Formula  Space group  System  experimental value  Theory  Remark  ω<sub>max</sub>(Γ) [cm⁻¹]
cubic Pd1 Si2  Fm-3m  lattice fixed to that of NiSi<sub>2</sub>  -  PBEsol  without LO-TO splitting  391
monoclinic ordered ScAl<sub>0.25</sub>Ga<sub>0.75</sub>  Cm  -  -  PBEsol  without LO-TO splitting  338
trigonal Au1 Pd1 Sb2  P-3m1  -  -  SevenNet-l3i5 (machine-learned potential)  without LO-TO splitting  145
trigonal Al1 As3 Ga7 N5  P3m1  biaxial ε<sub>∥</sub> = -3%, (0001) plane  -  SevenNet-0 (machine-learned potential)  without LO-TO splitting  463
monoclinic Pt1 S2 Se2 Sn1  C2/m  uniaxial strain ∥ [001]: -1.6%  -  PET-MAD-S 1.6+D3(BJ) (machine-learned potential)  without LO-TO splitting  326
rock-salt NbC  Fm-3m  +2.25% uniaxial strain along [111]  unstrained NbC (Fm-3m): zone-centre TO phonon = 17 THz (zone-centre optical mode, TO and LO not distinguished)  PBEsol  without LO-TO splitting  530
Zn2SnSiN4  I-4  +2% biaxial strain in the (001) plane, other dimensions held  -  r2SCAN+D3(BJ)  without LO-TO splitting  773
cubic Pt3 Ta1  Pm-3m  -  -  LDA  without LO-TO splitting  164
tetragonal B2 N1 P1  P-4m2  -  -  GFN1-xTB (tight binding)  without LO-TO splitting  909
wurtzite silicon carbide  -  [1-100], [11-20] shear strain component = +3%  unstrained SiC (3C (zinc blende), F-43m): highest zone-centre phonon = 797.5 cm⁻¹ (292 K, FTIR reflectance)  PBEsol  without LO-TO splitting  826
Ag2ZnSiO4  Pc  +1.5% biaxial strain in the (001) plane  -  PET-MAD-S 1.6 (machine-learned potential)  without LO-TO splitting  900
tetragonal dimanganese arsenide (Mn<sub>2</sub>As)  P4/nmm  -  -  PET-OMat-S (machine-learned potential)  without LO-TO splitting  308
tetragonal Co1 Fe2  I4/mmm  P = 16 GPa  -  PBEsol  without LO-TO splitting  351
tetragonal Be1 Bi4 Si2 Zn1  I-4  -  -  PBEsol  without LO-TO splitting  433
GaAlPBi  Pmm2  -  -  r2SCAN  without LO-TO splitting  383
cubic F6 Pb1 Ti1  Fm-3m  +3% uniaxial deformation along [001], cell otherwise fixed  -  r2SCAN  without LO-TO splitting  619
tetragonal In2 Zn1 Zr1  P4/mmm  -  -  r2SCAN  without LO-TO splitting  208
tetragonal Al2 Hf3 Li1  P4/mmm  -  -  vdW-DF3-opt1  without LO-TO splitting  401
tetragonal Ag1 As1 Sc2 Se2  I-4m2  -  -  PBEsol  without LO-TO splitting  269
orthorhombic strontium stannate (SrSnO<sub>3</sub>)  Cmcm  uniaxial strain ∥ [100]: +1.6%  -  PBEsol  without LO-TO splitting  652
trigonal ordered Sn<sub>0.5</sub>Ge<sub>0.5</sub>  P3m1  -  -  MACE-MPA-0 (machine-learned potential)  without LO-TO splitting  209
Ca3GaAsO3  P63/mmc  -  -  r2SCAN  without LO-TO splitting  856
orthorhombic As3 Ga1 In2  Imm2  -  -  PBEsol  without LO-TO splitting  248
D022 tantalum trialuminide  I4/mmm  biaxial ε<sub>∥</sub> = +1%, (001) plane  -  MACE-MPA-0 (machine-learned potential)  without LO-TO splitting  345